First-principles data

With DFT (PBEsol), we obtain for the (100) Sr₄Bi₂O surface in I4mm (slab thickness = 9.9 Å) an ionization potential of 2.73 eV.

Calculations on an isolated sheet of tin dioxide in P3̄m1 (thickness of 3 layers) with HSE06@PBE yield an ionization potential of 9.55 eV. As measured, SnO2 (rutile, P42/mnm) has an ionisation energy of 8.5 eV.

With r2SCAN meta-GGA, we obtain for the (010) RaAg₂SnS₄ surface in I222 (slab thickness = 14.5 Å) an ionization potential of 5.44 eV.

Calculations on the (010) BaAuSbTe₃ surface in P2₁/m (slab thickness = 11.1 Å) with vdW-DF2 yield an ionization potential of 4.69 eV.

Calculations on the (110) surface of Cs2NaTiCl6 in Fm-3m (7.3 Å film) with DFT (PBEsol) yield an ionization potential of 3.79 eV.

With DFT (PBEsol), we obtain for the (100) Hg₅S₂Te₃ surface in I4̄m2 (slab thickness = 8.9 Å) (remark: doubtful: the cells may differ in a second way, such as a distortion that only some of them made, so their differences needn't come from the stated change) an ionization potential of 4.99 eV.

Calculations on an isolated sheet of Ti₂PdS₆ in P1̄ (thickness of 3 layers) with HSE12 yield an ionization potential of 6.42 eV.

Calculations on the (100) Cd₄ZnS₄Se surface in Imm2 (slab thickness = 8.1 Å) with HSE06 hybrid DFT yield an ionization potential of 6.35 eV.

With r2SCAN meta-GGA, we obtain for a (010)-oriented film of Ag₂PdF₄ (slab thickness of about 9 Å, indexed in the ordered cell, F atoms nearest the surface replaced with Br) an ionization potential of 6.00 eV.

Calculations on the (112̄0) La₂FeCoO₆ surface in R3̄ (slab thickness = 10.9 Å) with HSE12 yield an ionization potential of 6.76 eV.

With r2SCAN meta-GGA, we obtain for an isolated sheet of WMo₂S₅Te in Cm (thickness of 2 layers) (remark: doubtful) an ionization potential of 4.53 eV.

Calculations on the (100) surface of AgCd2GaS4 in I-42m (8.6 Å film) with r2SCAN meta-GGA yield an ionization potential of 6.44 eV.

With HSE06 hybrid DFT, we obtain for the (100) KScRu₂O₆ surface in Imm2 (slab thickness = 5.6 Å) an ionization potential of 4.68 eV.

Calculations on the (010) BaIrP surface in Cmce (slab thickness = 7.7 Å) with HSE06 hybrid DFT yield an ionization potential of 4.03 eV.

Calculations on the (112̄0) Y₄SnC₂Bi surface in P6̄m2 (slab thickness = 3.6 Å) with HISS yield an ionization potential of 2.69 eV.

Calculations on a (010)-oriented film of scandium aluminate (slab thickness of about 8 Å, indexed in the ordered cell, Sc atoms nearest the surface replaced with Y) with SOGGA yield an ionization potential of 4.76 eV.